DFT results

Calculations on MgNiSi in P4/nmm with OFR2 yield a volume of 14.7 Å³/atom. Calculations on Ge4S5Se3 in Pm (on the lattice of Pt4S5Se3) with rVV10 yield a density of states within about 0.4 eV of the Fermi level of 0.368 states/eV per atom. Calculations on tetragonal MgY2ScN in P4/mmm with HSE06 hybrid DFT yield a formation energy of -0.84 eV/atom. Calculations on orthorhombic Ti3WPd2 in Cmmm with HSE12s+SOC yield a density of states within about 0.2 eV of the Fermi level of 0.731 states/eV per atom. With r2SCAN+SOC, we obtain for monoclinic ordered Cs1.5Rb0.5LiP in Pm a formation energy of -0.48 eV/atom. Calculations on monoclinic Y2ScAlO6 in C2/m with r2SCAN+D3(BJ)-ATM yield a mean electronic relative permittivity of 4.175 and a long-wavelength refractive index (mean over directions) of 2.043. Calculations on hexagonal Mg4IrAuSn2 in P-6m2 with PET-OMAD-S (machine-learned potential) yield a lowest optical phonon at the zone centre (negative if imaginary) of -34.46 cm⁻¹. Calculations on BeAl2SiN4 in I-42m with r2SCAN meta-GGA (remark: doubtful: two programs disagree under PBEsol) yield a lattice thermal conductivity along the c axis at 300 K of 115.7 W/(m K). Calculations on tetragonal TaRhAuMn in I-4m2 (same cell size and shape as TaRhNiMn) with optB88-vdW yield a net magnetic moment of 0.00 μB/atom. With RPA@PBEsol, we obtain for cubic TiCu3 in Fm-3m (remark: doubtful: it includes the strain energy of another functional's geometry) a formation energy of -0.07 eV/atom. With HSE06 hybrid DFT, we obtain for orthorhombic Si7C in Pmm2 a formation energy of 0.15 eV/atom. With PET-MAD-S 1.6 (machine-learned potential), we obtain for cubic Ra2YMoO6 in Fm-3m (-0.75% biaxial strain parallel to (001)) a volume of 15.2 Å³/atom. With r2SCAN meta-GGA, we obtain for monoclinic YO2 in C2/m a bulk modulus of 151 GPa. With DFT-LDA, we obtain for hexagonal ordered RbAgSe0.5Te0.5 in P-6m2 (-3% biaxial strain parallel to (10-10)) (remark: without LO-TO splitting) a highest zone-center phonon frequency of 189 cm-1. With DFT (PBEsol), we obtain for tetragonal MgV2Rh3 in P4/mmm (same cell size and shape as MgTi2Rh3) a resistivity times mean free path, ρλ (mean over directions) of 11.55 10⁻¹⁶ Ω m², a resistivity times mean free path, ρλ (in the basal plane) of 8.585 10⁻¹⁶ Ω m² and a resistivity times mean free path, ρλ (along c) of 37.41 10⁻¹⁶ Ω m². With DFT (PBEsol), we obtain for tetragonal Ga2S2Te in I41md a calculated band gap of 1.99 eV. With DFT (PBEsol), we obtain for orthorhombic NbCo2 in Immm a lattice constant a of 2.683 Å, a lattice constant b of 3.507 Å, a lattice constant c of 7.985 Å, a density of 9.318 g/cm³ and a mean distance to the nearest neighbour of 2.509 Å. With G0W0+BSE, we obtain for trigonal Sr2CaO3 in P-3m1 (+0.5% biaxial strain parallel to (0001)) a refractive index at 589 nm with excitons of 1.958. Calculations on Sc3Cu2Al in P4/mmm with PET-OMat-S (machine-learned potential) yield a formation energy of -0.34 eV/atom. Calculations on Ca4SSe3 in Pmmm with DFT-LDA (remark: doubtful: it includes the strain energy of another functional's geometry) yield a formation energy of -2.15 eV/atom. Calculations on rhombohedral Nb3V3AlSn in R3 with DFT (PBEsol) yield a density of states within about 0.2 eV of the Fermi level of 1.494 states/eV per atom. With HSE06 hybrid DFT, we obtain for tetragonal ditantalum silicide (Ta2Si) in I4/mcm (+1.2% axial strain in the [100] direction) a lowest optical phonon at the zone centre (negative if imaginary) of 110.6 cm⁻¹. Calculations on trigonal KLiZnO2 in P3m1 with DD-r2SCANH yield a calculated band gap of 4.73 eV. As measured, Sb2Te (P-3m1) has a highest zone-centre phonon of 162 cm⁻¹ (film, Raman at room temperature). Calculations on δ-Sb2Te (+3% biaxial strain parallel to (0001)) with rVV10 (remark: without LO-TO splitting) yield a highest zone-center phonon frequency of 151 cm-1.